Simulation summary

PBEsol gives Sb substituting for Sn in Ba2RuSnO6 in P4/mmm (1 in 4) a lattice constant a of 4.017 Å, a lattice constant c of 8.224 Å, a mean distance from the doped site to its 6 nearest neighbours of 1.982 Å and a change in volume per atom of 0.115 %.
PBEsol+U predicts that ordered Mg0.6Zn0.1Cd0.3O in Pm, No. 6 (remark: doubtful: it includes the strain energy of another functional's geometry) has an energy of mixing from Mg3Zn2O5 and Mg3Cd2O5 in the R-3m structure of 12.31 meV/atom.
PBEsol predicts that ordered Ta0.5Nb0.5C in Pmm2, No. 25 has a volume of 11.3 Å³ per atom.
PBEsol gives Zr on the Sc site (site 3 of 3) in Sc3Zn2InO8 in Cm, No. 8 (1 in every 6 substituted) a substitution energy of 1.45 eV.
revPBE gives ordered GeS0.5Te0.375Se0.125 in Cm, No. 8 a mean electron effective mass of 0.33 electron masses.
r2SCAN gives the (101) surface of Bi2O2Se in I4/mmm, No. 139 (7.4 Å thin film) an ionization potential of 4.96 eV. Experiment gives Bi2O2Se (I4/mmm) an ionisation energy of 5.1 eV (n-type, valence band level).
PBEsol gives FeCoNi in I4mm a formation energy of 0.01 eV per atom.
HSE06 gives Bi8Te5Se in P2/m (remark: doubtful: it includes the strain energy of another functional's geometry) an energy of mixing from Bi4Te3 and Bi4Se3 in the R-3m structure of -3.883 meV/atom.
LDA predicts that the (010) surface of LaYSc2O6 in Cm (3.5 Å film) (remark: doubtful: it includes the strain energy of another functional's geometry) has a surface energy of 1.27 J/m².
revPBE predicts that the (0001) surface of β-MoSi2 (6.6 Å thin film) has a theoretical band gap of 0.00 eV.
PBE gives ordered WGe0.5Si1.5 in Amm2, No. 38 a shear modulus (Hill average) of 175.6 GPa and a Young's modulus (Hill average) of 410.2 GPa.
r2SCAN gives the (100) surface of ordered Ga0.2Al0.8Sb in Imm2, No. 44 (8.7 Å thin film) a mean distance to the nearest neighbour of 2.656 Å, a distance between the film's outermost nuclei of 7.129 Å and a shortest distance between two atoms of 2.632 Å.
r2SCAN+rVV10 gives the (11-20) surface of NaMoSO in R3m (6.1 Å film) (remark: doubtful: it includes the strain energy of another functional's geometry) a surface energy of 0.45 J/m².
LDA predicts that Al3P2As in Imm2 has a theoretical widest gap near the Fermi level of 1.391 eV and a theoretical gap between filled and empty levels of 1.391 eV.
PBE predicts that the (100) surface of Ga3PSb2 in I-4m2, No. 119 (4.2 Å thin film) has an electron affinity of 4.11 eV.
SevenNet-l3i5 (machine-learned potential) gives a neutral N vacancy in Cu3N in Pm-3m (32-atom cell, Cu-rich) a formation energy of 1.39 eV.
PBE0@PBE predicts that the (100) surface of CdSn2O3 in C2/m (9.1 Å film) has an ionization potential of 5.42 eV.
PBE gives the (110) surface of rutile (TiO2) (9.9 Å thin film) an ionization potential of 7.36 eV. As measured, it has an ionisation energy of 8 eV ((110) face).
HSE06 gives A-type Y2O3 in P-3m1, No. 164 a theoretical widest gap near the Fermi level of 5.806 eV and a theoretical gap between filled and empty levels of 5.806 eV. In experiments on Y2O3 (cubic, Ia-3), the band gap is 5.6 eV.
PBEsol gives the (10-10) surface of C14 HfAl2 in P63/mmc (13.5 Å film) a work function of 3.97 eV.
GFN1-xTB (tight binding) predicts that B on the C site (next to 4 Si) in NbSi4C5 in Cm, No. 8 (1 in every 25 substituted) has a density of states within about 0.4 eV of the Fermi level of 0.388 states/eV per atom.
PBEsol predicts that a neutral Sc-on-In antisite in ScInO3 in R32, No. 155 (supercell size: 40 atoms, reference: pure elements) has a formation energy of -4.98 eV.
LDA predicts that the (110) surface of ZrTiSi4 in F222 (8.6 Å film) (remark: doubtful: it includes the strain energy of another functional's geometry) has a surface energy of 2.31 J/m².
PW91 gives cubic SrTiO3 a theoretical band gap of 1.84 eV. When it is measured, the band gap is 3.2 eV (cubic perovskite).
r2SCAN predicts that a two-dimensional (2D) nanosheet of ZrSeTe in P3m1, No. 156 (layer count 1) has a theoretical band gap of 0.00 eV.
revTPSS predicts that a neutral Al interstitial in AlAs in I-4m2, No. 119 (-1% biaxial (001) strain, 32-atom supercell, Al-rich conditions) (remark: doubtful: it includes the strain energy of another functional's geometry) has a formation energy of 3.52 eV.
LDA (VWN) predicts that a thin film exposing the (001) face of TiAu2 (~13 Å thick, outermost Au replaced by Pd) has a theoretical band gap of 0.00 eV.
PBE gives the (11-20) surface of ordered AlP0.5As0.5 in R-3m, No. 166 (16.4 Å thin film) a mean distance to the nearest neighbour of 2.507 Å, a distance between the film's outermost nuclei of 14.79 Å and a shortest distance between two atoms of 2.428 Å.
PBE predicts that a neutral Rb vacancy in RbNiCl3 in P63/mmc (30-atom cell) has a net spin moment of the cell of 11 μB and a largest spin moment on one atom of 1.329 μB.
MACE-MPA-0 (machine-learned potential) predicts that fcc Tc has a volume of 14.7 Å³ per atom. Experimentally, Tc (P63/mmc) has a volume of 14.30 Å³/atom (diffraction).
PBE gives a (100) film of Fe3C (about 8 Å thick, with Os for the outermost Fe) a net magnetic moment of 1.17 μB per atom.
PBE+D3(BJ) predicts that a sheet of PtPBr in P3m1 (1 layer) has a mean distance to the nearest neighbour of 2.480 Å, a height between the outermost atoms of 3.061 Å and a lattice constant a of 3.482 Å.